| Crystal | Symmetry | System | Method | Remark | Computed band-gap energy [eV] | measured |
|---|---|---|---|---|---|---|
| vacancy-ordered double perovskite Rb₂TeBr₆ | Fm3̄m, No. 225 | - | optB86b-vdW | - | 1.79 | optical gap = 2.07 eV (powder, UV-visible absorption edge) |
| AlSb | F4̄3m, No. 216 | on the r2SCAN+rVV10 structure | QSGW | - | 2.22 | band gap = 1.65 eV (300 K) |
| Ca3WO6 | P21/c | - | r2SCAN0 | - | 5.86 | band gap = 3.6 eV (powder, diffuse reflectance) |
| Sm₂O₃ | C2/m, No. 12 | on the r2SCAN structure | LC-ωPBE | 4f levels left out | 10.72 | Sm2O3 (B-form, C2/m): optical gap = 5.04 eV (film, 298 K, UV absorption edge) |